Calculated properties

Measurements on BP (F-43m) find a volume of 11.77 Å³/atom (diffraction). With MS2, we obtain for c-BP a cell volume per atom of 11.6 Å³ per atom. Calculations on orthorhombic NiFe3Mn4 in Fmm2, orthorhombic with MACE-MPA-0 (machine-learned potential) yield a cell volume per atom of 10.7 Å³ per atom. Calculations on CaCu4In in F-43m (-0.75% uniaxial strain along [001]) with HSE03 yield a cell volume per atom of 16.1 Å³ per atom. Calculations on rhombohedral OsCsF6 in R-3, rhombohedral (+3% uniaxial strain along [1-100]) with GAM yield a cell volume per atom of 19.5 Å³ per atom. With optB88-vdW, we obtain for Au2S2IBr in P1 a cell volume per atom of 27.5 Å³ per atom. In experiments on PbGe4O9 (C2), the volume is 12.59 Å³/atom (diffraction). With GGA-PBEsol, we obtain for monoclinic PbGe4O9 in C2, monoclinic a cell volume per atom of 12.8 Å³ per atom. Calculations on orthorhombic IrRu5Nb2 in Amm2, orthorhombic with r²SCAN+D3(BJ)-ATM yield a cell volume per atom of 14.5 Å³ per atom. Calculations on InGa5Sb6 in P3m1 with GGA-PBEsol yield a cell volume per atom of 29.5 Å³ per atom. With SevenNet-l3i5 (machine-learned potential), we obtain for TiNb2 in Fd-3m a cell volume per atom of 18.7 Å³ per atom. Experimentally, unstrained Cu3PS4 (Pmn21) has a volume of 17.52 Å³/atom (diffraction). Calculations on orthorhombic Cu3PS4 in Pmn21, orthorhombic (-1.6% biaxial strain in the (001) plane) with GGA-PBEsol yield a cell volume per atom of 16.4 Å³ per atom. Calculations on orthorhombic ordered SrZn2Al0.5Ga0.5Ge in Amm2, orthorhombic with HSEsol yield a cell volume per atom of 19.8 Å³ per atom. With r²SCAN-L, we obtain for ScIn2Al in I-4m2 a cell volume per atom of 21.2 Å³ per atom. With EAM (force field), we obtain for rhombohedral Al3CoTa2 in R-3m, rhombohedral (-0.5% uniaxial strain along [11-20]) (remark: doubtful: it relaxed to a cell whose proportions differ from the given one's by over 8%) a cell volume per atom of 16.0 Å³ per atom. Calculations on hexagonal Al2Pt3La in P6/mmm, hexagonal with r²SCAN yield a cell volume per atom of 18.2 Å³ per atom. With HSE, we obtain for TlGaPBi in Cc a cell volume per atom of 29.1 Å³ per atom. Calculations on orthorhombic ordered Mg0.5Cd0.5Se0.25Te0.75 in Fmm2, orthorhombic with PET-OMAD-S (machine-learned potential) yield a cell volume per atom of 32.0 Å³ per atom. Calculations on tetragonal CuLi4KO2Se in P4/mmm, tetragonal with HSE yield a cell volume per atom of 16.6 Å³ per atom. Calculations on CaBi2SnO6 in R3 (+1% uniaxial strain along [11-20]) with GGA-PBEsol yield a cell volume per atom of 14.7 Å³ per atom. As measured, unstrained Si3N4 (P31c) has a volume of 10.49 Å³/atom (diffraction). Calculations on alpha-Si3N4 in P31c, trigonal (+3% biaxial strain in the (11-20) plane) with GGA-PBEsol yield a cell volume per atom of 10.9 Å³ per atom. With r²SCAN+SOC, we obtain for rhombohedral AuPtLaMg in R3m, rhombohedral a cell volume per atom of 22.3 Å³ per atom. Calculations on tetragonal Pt5CdP in P4/mmm, tetragonal with r²SCAN yield a cell volume per atom of 15.7 Å³ per atom. Experimentally, unstrained SiC (27-layer polytype, R3m) has a volume of 10.34 Å³/atom (diffraction). Calculations on 27R-SiC in R3m (-2% uniaxial strain along [0001]) with PET-OMat-S (machine-learned potential) yield a cell volume per atom of 10.3 Å³ per atom. With r²SCAN, we obtain for NbNi2Si3 in Cm a cell volume per atom of 14.0 Å³ per atom. With SevenNet-l3i5 (machine-learned potential), we obtain for Zn2AlBiO6 in R3 a cell volume per atom of 11.2 Å³ per atom.